Computed values

The (110) face of Nb-Rh-Au compound Nb₆RhAu (Pm3̄, #200) was studied in r2SCAN, where its surface energy γ equals 2.7 J/m2.
Within r2SCAN, Ba₇Ti₂Nb₄O₂₁ (barium titanium niobium oxide) (R3̄m, #166) is found to have an elongation of the crystal's equilibrium form of 1, a flatness of the Wulff construction of 1.45, a proportion of the equilibrium particle surface occupied by the dominant facet type of 29 %, a weighted surface energy of the Wulff shape of 0.89 J/m2, a 5 nm particle formation energy of -3.166 eV atom⁻¹ and a sphericity of the Wulff shape of 0.92.
Within r2SCAN, Pd₂F₅ (palladium fluoride) (P1̄, #2) is found to have a calculated Eg of 0.8 eV.
Cu₂B₂SeS₃ (C2, #5) was studied in HSE06, where its calculated Eg equals 2.5 eV.
Cu₂HgGeTeSe₃ (Cm, #8) was studied in HSE06, where its calculated direct gap Eg^dir equals 0.46 eV.
Zr₃TaN₂ (zirconium tantalum nitride) (Cmcm, #63) was studied in r2SCAN, where its E_form equals -1.3 eV atom⁻¹.
AgIn₂AsS₂ (I4̄m2, #119) was studied in r²SCAN+rVV10, where its B0 equals 61 GPa.
Ca₂BiO₂(AsO₄) (Cmc2₁, #36) was studied in HSE06, where its calculated Eg equals 4.5 eV.
Rb₂₄La₇BiSb₁₆O₄₈ (P3̄m1, #164) was studied in r2SCAN, where its density equals 4.81 g cm⁻³, its decomposition energy (negative if stable) equals 0 meV per atom and its E_coh per atom equals 4.41 eV atom⁻¹.
The (301) face of Fe-Ni compound Fe₅Ni₄ (I4/mmm, #139) was studied in RPBE, where its RPBE ΔE_ads(*H) equals -0.49 eV, its RPBE ΔE_ads(*N) equals -0.52 eV and its difference in energy of adsorption (H minus N) at the GGA-RPBE level equals 0.03 eV.
Within r²SCAN+rVV10, 2H-WSe₂ (P6₃/mmc, #194) is found to have a density of 9.15 g cm⁻³, a decomposition energy (negative if stable) of -614 meV per atom and an E_coh per atom of 5.21 eV atom⁻¹. Experimentally, WSe2 (P63/mmc) has a density of 9.2 g/cm³ and a cohesive energy of 5.13 eV per atom (heats of formation).
Within r²SCAN+rVV10, the (110) surface of zinc-blende ZnSe (F-43m) is found to have an ionization potential of 6.0 eV. As measured, the (110) surface of ZnSe (F-43m) has an ionisation energy of 6.82 eV ((110) face).
Within r²SCAN0, Ba₁₁Sr₄CaO₁₆ (barium strontium calcium oxide) (I4/mmm, #139) is found to have an E_form of -2.8 eV atom⁻¹.
Within r2SCAN, FeIrO4 (I41md) is found to have a density of 8.38 g cm⁻³, a decomposition energy (negative if stable) of 13 meV per atom and an E_coh per atom of 5.04 eV atom⁻¹.
Within RPBE, tetragonal WSi₂(110) (I4/mmm, #139) (remark: on (110), nearest to W) is found to have a dissociative adsorption barrier of gas-phase H₂ (RPBE) of 0.043 eV.
MAX-phase Zr₂InN(0001) (slab: large) was studied in RPBE, where its RPBE ΔE_ads(*O) equals -3.088 eV.
Sr₁₅Cu₈InIr₈O₄₈ (P1, #1) was studied in r²SCAN+U, where its mean atomic volume equals 12 Å3/atom.
Within r2SCAN, Sc₂SiO₅ (C2/c, #15) is found to have a shear modulus of 77 GPa and an E of 200 GPa.
Within r2SCAN, Ti₅C₄N (R3̄m, #166) is found to have a B0 of 269 GPa.
the Ba-Ga compound BaGa (R3̄m, #166) was studied in r2SCAN, where its calculated Eg equals 0.0 eV.
Within the study of a defect (r²SCAN, against HSE06's band edges), Sn on Sb's site in Ag3SbS4 (Pmn21) is found to have a defect formation energy at mid-gap under the most favorable growth conditions of 0.29 eV.
FeVTe₂ (iron vanadium telluride) (Pmna, #53) was studied in r²SCAN+rVV10, where its interlayer sliding barrier equals 4.30 meV/Å² and its sliding energy barrier (higher value if there are two interlayer gaps) equals 4.30 meV/Å².
Within r2SCAN, a He interstitial defect in MgHf₃N₄ (magnesium hafnium nitride) (Pm3̄m, #221) is found to have a binding energy for single-He insertion of -4.07 eV, a volume occupied by a single inserted He atom of 5.1 Å³ and a ΔM_tot of the cell on adding one He atom of 0.00 μ_B.
Within r2SCAN, the (011) face of Ni-In-Pb compound Ni₃In₆Pb (Pmmn, #59) (non-spin-polarized) is found to have a work function of 4.1 eV.
KLaSiO₄ (P2₁/c, #14) (non-spin-polarized) was studied in r2SCAN, where its E_form equals -3.2 eV atom⁻¹.
the Ti-Fe-Zn compound Ti₄FeZn (P4/mmm, #123) was studied in r2SCAN, where its magnetic moment equals 0.0 μB per atom.
Within HSE06, BiS₂ (bismuth sulfide) (C2/m, #12) is found to have a calculated Eg of 1.7 eV. Measurements on BiS2 (C2/m) find a band gap of 1.1 eV (monoclinic high-pressure phase, powder, UV-Vis-NIR spectroscopy).
AgZn₂BO₄ (Pmn2₁, #31) was studied in r2SCAN, where its density equals 6.20 g cm⁻³, its decomposition energy (negative if stable) equals 38 meV per atom and its E_coh per atom equals 4.56 eV atom⁻¹.
BaMg₈Cd₂₃Se₃₂ (barium magnesium cadmium selenide) (P4̄2m, #111) was studied in HSEsol, where its bandgap calculated with spin–orbit coupling (SOC) equals 1.83 eV, its density equals 5.06 g cm⁻³ and its decomposition energy (negative if stable) equals 30 meV per atom.
AuIn₇Te₄Se₁₆ (I4̄, #82) was studied in r²SCAN+rVV10, where its maximum magnetic moment on an individual atom equals 0.28 μ_B, its magnetization equals 0.00 T and its ferromagnetic stabilization energy relative to the lowest competing magnetic order equals -19 meV per magnetic atom.
Within HSE06, the Ca-La-Ga compound CaLaGa (P6₃/mmc, #194) is found to have a calculated Eg of 0.0 eV.
orthorhombic LaYO₃ (Pnma, #62) was studied in r2SCAN, where its shear modulus equals 65 GPa and its E equals 170 GPa.